DFT results

Calculations on YPt2InP (P4/nmm) with DFT-PBE yield a formation energy per atom of -0.7 eV per atom. With DFT-r2SCAN, we obtain for a nanosheet of TaMoS4 a mean density of states in a window of roughly ±0.2 eV centred on EF of 0.397 states/eV per atom. Calculations on tausonite (SrTiO3) with HSEsol yield a theoretical VBM–CBM gap of 3.3 eV. Experiment gives it a band gap of 3.2 eV (powder, photoelectrochemical photocurrent spectrum). With PET-MAD-S 1.6 (machine-learned potential), we obtain for Pb3STe2 (I4/mmm) a shear modulus (VRH average) of 20.38 GPa, a Young's modulus (Voigt–Reuss–Hill average) of 52.52 GPa, an elastic modulus C11 of 68.78 GPa, an elastic modulus C12 of 45.24 GPa, an elastic modulus C13 of 9.64 GPa and an elastic modulus C33 of 105.8 GPa.